TlInF₂ (space group Imma, no. 74) was studied in HSE06 (remark: doubtful: it includes the strain energy of another functional's geometry), where its mixing energy relative to TlF and InF in the P4/nmm structure equals -3.854 meV atom⁻¹.

Within r2SCAN, TiAu₄ (space group I4/m, no. 87) is found to have an a-axis length of 6.533 Å, a lattice parameter c of 3.972 Å, a density ρ of 16.37 g/cm³ and an average nearest-neighbor distance of 2.807 Å. In the lab, it shows a = 6.485, c = 4.002 Å (tI10).

Within HSE06, Ca₆SnSe₂S₆ (space group Fm3̄m, no. 225) is found to have an enthalpy of formation of -1.9 eV per atom.

Within r2SCAN, TaNb₃ (space group P4/nmm, no. 129) (keeping the TaW₃ lattice) is found to have an average DOS within approximately ±0.2 eV of the Fermi level of 1.293 states/eV per atom.

Ta2TiSi2C5 (space group P3m1) was studied in r2SCAN+rVV10+SOC (remark: doubtful: it includes the strain energy of another functional's geometry), where its enthalpy of formation equals -0.2 eV per atom.

Co7Au (space group Fm-3m) was studied in MACE-MPA-0 (machine-learned potential), where its compression modulus equals 191 GPa.

Within PET-OMat-S (machine-learned potential), Cu2YBiO6 (space group R3) is found to have a polycrystalline shear modulus in the Voigt-Reuss-Hill approximation of 49.66 GPa, a Hill-averaged Young's modulus of 130.6 GPa, a C11 of 219.6 GPa, a C12 of 126.3 GPa, a C13 of 68.16 GPa and a C33 of 143.1 GPa.

Within RS-DDH, half-Heusler TaIrGe is found to have a calculated minimum direct band gap of 2.016 eV.

TlPS2TeSe (space group P1) was studied in HSE06, where its calculated minimum direct band gap equals 1.532 eV.

Within evGW0@r2SCAN, CsCl₂ (space group C2/m, no. 12) is found to have a calculated electronic band gap of 5.3 eV.

Within r2SCAN+D3(BJ), GaTeCl (space group P2₁/m, no. 11) is found to have a calculated electronic band gap of 1.3 eV.

Within HSEsol+SOC, Ru3CuAl2 (space group P4/mmm) is found to have an average DOS within approximately ±0.2 eV of the Fermi level of 0.779 states/eV per atom.

HfZrPtN (space group P6̄m2, no. 187) was studied in r2SCAN, where its average DOS within approximately ±0.2 eV of the Fermi level equals 0.705 states/eV per atom.

FeS (space group P4/nmm, no. 129) was studied in r2SCAN+D3(BJ), where its average DOS within approximately ±0.4 eV of the Fermi level equals 0.576 states/eV per atom.

HfV5Sn2 (space group P-4m2) was studied in r2SCAN, where its average DOS within approximately ±0.2 eV of the Fermi level equals 1.165 states/eV per atom.

Within r2SCAN, CdZn₄Se₄Te (space group R3m, no. 160) (under an applied pressure of 1 GPa) is found to have a calculated electronic band gap of 0.3 eV.

Al₂O₃ (space group C2/m, no. 12) was studied in HSE06, where its calculated electronic band gap equals 6.5 eV. Experimentally, Al2O3 (phase not stated) has a band gap of 8.8 eV (direct).

Y4SeO3F4 (space group I4mm) was studied in PBEsol, where its enthalpy of formation equals -3.4 eV per atom.

KRbAgRhF₆ (space group F4̄3m, no. 216) was studied in HSE06, where its calculated electronic band gap equals 3.8 eV.

HT-LiCoO₂ (uniaxial strain ∥ [11̄00]: +2.4%) was studied in PBEsol+U, where its volume equals 8 Å^3/atom. As measured, unstrained LiCoO2 (R-3m) has a volume of 8.04 Å³/atom (298 K, diffraction).

TiMo₃ (space group P4/mmm, no. 123) was studied in PBEsol, where its average DOS within approximately ±0.2 eV of the Fermi level equals 0.759 states/eV per atom, its ⟨vF⟩ equals 5.740 10⁵ m/s, its isotropically averaged Drude plasma energy equals 7.617 eV, its bare in-plane plasma frequency ωp,ab equals 7.560 eV, its bare c-axis plasma frequency ωp,c equals 7.729 eV and its product of resistivity and electron mean free path, averaged over directions equals 6.240 10⁻¹⁶ Ω m².

Within HSE06, Ge₅S₄Te (space group C2/m, no. 12) is found to have a calculated electronic band gap of 0.4 eV.

Within BEEF-vdW, LaCoP (space group I41md) (-0.8% biaxial strain in the (001) plane) is found to have a volume of 19 Å^3/atom.

Ca₂Pt₃Ag (space group R3̄m, no. 166) was studied in mBEEF, where its average DOS within approximately ±0.2 eV of the Fermi level equals 0.521 states/eV per atom.